First-principles data

formula, symmetry, system, method, remark, result, experiment
MnVO4, Cmmm, -, MACE-MPA-0 (machine-learned potential), -, min. optical phonon freq. at Γ (imag. as negative) -233.1 1/cm, -
Sn3GeSi2N8, Pm, "C substituting for N (site 2 of 8), 6.25% C", PBE+D3(BJ), doubtful, calculated largest gap near E_F 0.413 eV, -
orthorhombic ZnSeO3, Pnma, -, r²SCAN, doubtful: it includes the strain energy of another functional's geometry, formation enthalpy -1.2 eV per atom, "ZnSeO3 (α): formation enthalpy -636.8 kJ/mol (298 K, approximate, derived from dissolution enthalpy, acid solution calorimetry)"
trigonal InAlPSb(11-20) slab, P3m1, 4.3 Å film, PBE, -, calculated smallest direct gap 1.846 eV, -
orthorhombic MgZnGeS4, Imma, -, PBEsol, -, formation enthalpy -0.7 eV per atom, -
tetragonal Au2WS4, P-42m, "2D sheet, 1 layer", HSE06@PBE, -, calculated bandgap 1.8 eV, -
orthorhombic Cd3S2Se(010) slab, Imm2, 12.6 Å film, HSE06@PBE, -, calculated smallest direct gap 2.068 eV, -
monoclinic Ta2ZrPtSe8, C2, -, PBE+D3(BJ), -, mean atomic volume 22 Å^3/atom, -
NiSi, Pmmn, "(001) surface, 9.4 Å film", PBE, doubtful: it includes the strain energy of another functional's geometry, specific surface energy 1.9 J m-2, -
wulfenite (PbMoO4), I41/a, -, HSE06@PBE, -, calculated bandgap 3.8 eV, -
hexagonal AgCu2Sn, P-6m2, -, rev-vdW-DF2, -, electronic density of states near the Fermi level (within about 0.2 eV) 0.411 states/eV per atom; Fermi-surface average of v_F 9.501 10⁵ m/s, -
Sn4Si4C5Ge3, Pm, -, r²SCAN, -, average distance between Sn and its 2 nearest neighbours 2.209 Å, -
monoclinic ordered Ge0.0625Si0.9375, Cm, "neutral Si vacancy (site 7 of 15), 48-atom cell, Si-rich", PBE, doubtful: it includes the strain energy of another functional's geometry, ΔE_f 2.7 eV, -
ScInSiGeO7, P1, -, MACE-MPA-0 (machine-learned potential), -, Hill shear modulus 54.54 GPa; VRH Young's modulus 144.7 GPa; Γ-point frequency of the computational cell's topmost phonon branch 1004 1/cm, -
monoclinic Lu2Si2O7(110) slab, C2/m, 10.6 Å film, HSE06, -, ionization potential (IP) 7.8 eV, -
monoclinic ordered GeS0.5Te0.5(010) slab, Cm, 9.9 Å film, PBEsol, -, nearest-neighbor distance averaged over all atoms 2.509 Å; separation of the film's two opposite outermost atomic planes 8.139 Å; shortest interatomic distance 2.285 Å, -
2H-AlN, -, -, PBE+D3(BJ), -, mean atomic volume 10 Å^3/atom, volume 10.43 Å³/atom (diffraction)
HfNiSi, F-43m, -, PET-OMat-S (machine-learned potential), -, mean atomic volume 16 Å^3/atom, -
Ga2TeSe, P63mc, "sheet, 4 layers", PBE+D3, -, electron effective mass m* 0.15 m₀, -
ramsdellite MnO2, Pnma, "(100) surface, 18.1 Å film", LDA, not the ground state, work function 6.8 eV, "MnO2 (β, P42/mnm): work function 5.38 eV (pyrolytic, high vacuum after heat treatment)"
T2-MgAl2C2, P-3m1, "(10-11) surface, 5.2 Å film", PET-MAD-S 1.6+D3(BJ) (machine-learned potential), -, specific surface energy 1.8 J m-2, -
GaAlSb2, R3m, "neutral Ga-on-Sb antisite (next to 3 Al and 1 Ga), 28-atom cell", r²SCAN, doubtful, net spin magnetization integrated over the cell 0.288 μ_B; maximum atom-resolved spin moment 0.033 μ_B, -
orthorhombic HfGeO4(100) slab, Cmmm, 6.5 Å film, MACE-MPA-0+D3(BJ) (machine-learned potential), -, specific surface energy 0.8 J m-2, -
orthorhombic In3GaPAs3, Pmm2, "neutral As-on-In antisite (site 1 of 3), 32-atom cell, from the pure elements", PET-OMat-S (machine-learned potential), -, ΔE_f 1.5 eV, -